When cubic perovskite LaAlO3 (biaxially strained by +1.5% in the (111) plane) is calculated with PBE+D3(BJ), the hole effective mass (harmonic mean over directions) is 0.933 mₑ, the elastic strain energy is 6.705 meV/atom and the mean in-plane normal stress in the tension-positive convention is 6.562 GPa.
When ordered TiTa0.5Nb0.5N2 (space group P2/m, monoclinic) (pressurized to 12 GPa) is calculated with DFT (PBEsol), the near-Fermi-level density of states (DOS, window half-width ≈ 0.2 eV) is 0.416 states/eV per atom.
We ran DFT (PBEsol) on B2 NiMn and found that its magnetization M is 2.15 μB/atom.
When the Au-Ag compound Au4Ag (space group C2/m, monoclinic) (uniaxial strain ∥ [010]: +1.5%) is calculated with DFT (PBEsol), the longest Au–X distance (X = first-shell neighbor) is 2.930 angstrom and the mean lateral strain ε_lat is -0.623 %.
We ran DFT (PBEsol) on the Hf-Zr-Al compound Hf2ZrAl (space group Pmm2, orthorhombic) (biaxially strained by -1.6% in the (010) plane) and found that its near-Fermi-level density of states (DOS, window half-width ≈ 0.2 eV) is 0.868 states/eV per atom, its mean Fermi speed is 2.636 10⁵ m/s, its elastic strain energy is 6.242 meV/atom and its mean in-plane normal stress in the tension-positive convention is -3.038 GPa.
When PbCO3 (space group Pnma, orthorhombic) is calculated with DFT (PBE), the volume is 15.5 Å³ per atom. As measured, it has a volume of 13.54 Å³/atom (diffraction).
When Ta4CN3 (space group R-3m) (at 7.5 GPa) is calculated with DFT (PBE), the near-Fermi-level density of states (DOS, window half-width ≈ 0.2 eV) is 0.352 states/eV per atom.
When monoclinic HfO2 (space group P21/c) is calculated with PBE0@PBE, the calculated band-gap energy is 6.59 eV. Measurements on HfO2 (P21/c) find a band gap of 6.0 eV (monoclinic, approximate).
We ran DFT (PBEsol) on 6H-ZnS (space group P63mc) (started as P63mc (form 2)) and found that its volume is 19.2 Å³ per atom. As measured, ZnS (16-layer polytype, P63mc) has a volume of 19.78 Å³/atom (diffraction).
When the scandium yttrium indium nitride Sc4YInN6 (space group Pm, monoclinic) is calculated with MACE-MPA-0 (machine-learned potential), the minimum optical phonon frequency ω_min at the Γ point (imaginary modes negative) is 108.2 cm^-1.
When ordered SnS0.5Se0.5 (space group Pmc2_1, orthorhombic) is calculated with PET-OMat-S (machine-learned potential) (remark: doubtful: it includes the strain energy of another functional's geometry), the energy difference ΔE with respect to the Pmn21 ordered configuration is -0.057 meV/atom.
When BaSO3 (space group P2_1/m, monoclinic) (at the lattice parameters of PbSO3) is calculated with HSE06@PBE, the calculated minimum direct band gap is 5.756 eV.
We ran HSE06@PBE on Tl6NbAsSe8 (space group P-43m) and found that its calculated band-gap energy is 1.52 eV.
When LiSrGaP2 (space group I-4m2) is calculated with DFT (PBEsol) (remark: doubtful), the hole effective mass (harmonic mean over directions) is 0.291 mₑ.
When Ta3VN4O4 (space group Cm, monoclinic) is calculated with DFT (PBEsol), the calculated band-gap energy is 1.23 eV.
We ran rev-vdW-DF2 on the lead tin sulfide PbSnS3 (space group R3m, rhombohedral) (ε_biax = +2.4% in the (0001) plane, all other strains zero) (remark: doubtful) and found that its elastic strain energy is 9.068 meV/atom.
When InVN2Cl2 (space group Cm, monoclinic) is calculated with PBE+rVV10L, the calculated band-gap energy is 1.36 eV.
When Pb2Se2VO8Cl (space group P2_1, monoclinic) is calculated with hybrid DFT (HSE06), the calculated minimum direct band gap is 2.552 eV.
When K2SeO (space group P63mc) (-1.6% uniaxial strain along [0001]) is calculated with PBE0@PBE, the calculated band-gap energy is 3.01 eV.
We ran DFT (PBE) on the cadmium mercury zinc sulfide CdHg3Zn2S6 (space group P3m1, trigonal) (remark: doubtful: the gap is so narrow that the bands may be inverted) and found that its me* is 0.04 mₑ.
When YSc3InN5 (space group R3m) is calculated with DFT (PBEsol), the lattice parameter a is 3.254 angstrom, the lattice constant c is 39.36 angstrom, the volumetric mass density is 5.640 g cm⁻³, the average nearest-neighbor distance is 2.273 angstrom, the minimum first-shell distance around In is 2.303 angstrom and the longest In–X distance (X = first-shell neighbor) is 2.328 angstrom.
We ran GFN1-xTB (tight binding) on ordered Sn0.3Si0.7 (space group I-4m2, tetragonal) (uniaxial strain ∥ [001]: +0.75%) and found that its volume is 25.0 Å³ per atom.
We ran GW (G0W0 from PBEsol) on Li2ZrTeO6 (space group R3, rhombohedral) and found that its calculated band-gap energy is 4.87 eV. When it is measured, the band gap is 4.06 eV.
We ran PET-OMat-S (machine-learned potential) on Mn3Co3AsP2 (space group P-62m, hexagonal) (remark: without LO-TO splitting) and found that its ω_max(Γ) is 401 cm^-1.
When TiSiC2 (space group P3m1) is calculated with PET-OMat-S (machine-learned potential), the formation energy from the elements is -0.11 eV/atom.
We ran optB88-vdW on a freestanding sheet of ordered Hf0.5Zr0.5BiI0.5Cl0.5 and found that its work function φ is 4.45 eV.
When the Ag-In-Sn compound Ag2InSn (space group P4/mmm, tetragonal) is calculated with DFT (PBE), the volume is 21.8 Å³ per atom.
When ordered PbZnSe0.5Te1.5 (space group Pmmm, orthorhombic) is calculated with DFT (r2SCAN), the formation energy from the elements is -0.30 eV/atom.
We ran PET-OMat-S+D3(BJ) (machine-learned potential) on ordered LiTa0.5Nb0.5O3 (space group R3, rhombohedral) (uniaxial strain ∥ [11-20]: +1.2%) and found that its elastic strain energy is 0.844 meV/atom and its σ (uniaxial, tension positive) is 2.135 GPa.
When Cs2CoSe2O6 (space group C2/m, monoclinic) is calculated with PBE+U, the highest spin moment of any atom is 2.750 μ_B.
When MnTi2SnO6 (space group R3) (+1% biaxial strain in the (0001) plane) is calculated with DFT (PBEsol), the highest spin moment of any atom is 4.295 μ_B, the elastic strain energy is 1.929 meV/atom and the mean in-plane normal stress in the tension-positive convention is 3.069 GPa.
When Zr2N2S (space group P63/mmc) is calculated with DFT (PBE), the arithmetic mean of the Voigt and Reuss shear moduli is 72.63 GPa, the aggregate Young's modulus Y (VRH) is 189.4 GPa, the elastic constant C11 is 264.8 GPa, the elastic constant C12 is 141.4 GPa and the elastic constant C13 is 96.38 GPa.